First-principles data

As measured, LaIr3B2 (P6/mmm) has a volume of 13.82 Å³/atom (diffraction). PBE predicts that LaIr$_{3}$B$_{2}$ (P6/mmm) has an atomic volume of 14 A^3/atom. When Na3AlF6 (P21/c) is measured, the volume is 11.75 Å³/atom (diffraction). r2SCAN gives Na$_{3}$AlF$_{6}$ (R3) an atomic volume of 12 A^3/atom. When FeWO4 (P2/c) is measured, the volume is 11.25 Å³/atom (diffraction). PBE gives ferberite (FeWO$_{4}$) (P2/c) an atomic volume of 11 A^3/atom. rev-vdW-DF2 gives LiSnF$_{3}$ (P6$_{3}$mc) an atomic volume of 14 A^3/atom. PBE predicts that ScPt$_{2}$Al$_{4}$ (P4/mmm) has an atomic volume of 17 A^3/atom. r2SCAN+rVV10 gives Mn$_{2}$Cu$_{5}$GaAs$_{2}$ (I4/mmm) an atomic volume of 14 A^3/atom. r2SCAN+rVV10 predicts that Cu$_{2}$GeTe$_{3}$ (Cc) has an atomic volume of 26 A^3/atom. r2SCAN predicts that Co$_{2}$Pd$_{8}$Si (P4/mmm) has an atomic volume of 15 A^3/atom. r2SCAN predicts that Na5Tl2Cl7 (Cmmm) has an atomic volume of 25 A^3/atom. HSE06 gives MnB2O4 (I-4) an atomic volume of 9 A^3/atom. r2SCAN+U gives Sr$_{7}$Ti$_{2}$O$_{6}$(P$_{2}$)(PO$_{4}$)$_{2}$ (C2/m) (treated as non-magnetic) an atomic volume of 17 A^3/atom. r2SCAN+U predicts that hexagonal B1 Ba1 Fe1 O4 (P6₃) has an atomic volume of 13 A^3/atom. r2SCAN predicts that ScRh$_{2}$Al (P6$_{3}$/mmc) has an atomic volume of 16 A^3/atom. r2SCAN predicts that K$_{2}$NaMnH$_{5}$ (I4/mcm) has an atomic volume of 17 A^3/atom. r2SCAN predicts that Rb$_{3}$NaW$_{2}$O$_{8}$ (P$\bar{3}$m1) has an atomic volume of 18 A^3/atom. PBE gives Zr$_{3}$InN (Pm$\bar{3}$m) an atomic volume of 18 A^3/atom. r2SCAN+rVV10 gives NaLiBiSb (P2$_{1}$2$_{1}$2$_{1}$) an atomic volume of 29 A^3/atom. r2SCAN+rVV10 gives KBiHfS$_{4}$ (Pmma) an atomic volume of 28 A^3/atom. r2SCAN+U predicts that Co$_{8}$O$_{3}$(PO$_{4}$)$_{4}$Cl (P1) has an atomic volume of 12 A^3/atom. r2SCAN predicts that Ni$_{9}$Zn$_{7}$B$_{4}$ (Cm) has an atomic volume of 11 A^3/atom. r2SCAN+D4 predicts that LuAgOTe (P4bm) has an atomic volume of 20 A^3/atom. PBE gives Ag2CuMnO4 (C2) an atomic volume of 13 A^3/atom. Experimentally, SrIn2S4 (Fddd) has a volume of 25.66 Å³/atom (diffraction). r2SCAN predicts that SrIn$_{2}$S$_{4}$ (Fddd) has an atomic volume of 26 A^3/atom. In the lab, InTe (Fm-3m) shows a volume of 29.22 Å³/atom (diffraction). r2SCAN gives InTe (I4/mcm) an atomic volume of 32 A^3/atom. PBE predicts that Sr$_{2}$IrSi$_{5}$ (Amm2) has an atomic volume of 20 A^3/atom. When SbTeI (C2/m) is measured, the volume is 34.63 Å³/atom (diffraction). optB86b-vdW predicts that SbTeI (Pnma) has an atomic volume of 38 A^3/atom. r2SCAN gives Li2AgPS4 (I-42m) an atomic volume of 20 A^3/atom. PBE predicts that LuNiB$_{4}$ (Cmmm) has an atomic volume of 9 A^3/atom. r2SCAN gives Eu$_{2}$PtBi (Cmcm) an atomic volume of 29 A^3/atom. PBE predicts that ErPdGe (Pnma) has an atomic volume of 19 A^3/atom. In experiments on Cs2Mn3S4 (Ibam), the volume is 26.86 Å³/atom (diffraction). r2SCAN gives Cs2Mn3S4 (Ibam) an atomic volume of 27 A^3/atom. r2SCAN+U predicts that Cr$_{7}$O$_{12}$ (P1) has an atomic volume of 10 A^3/atom.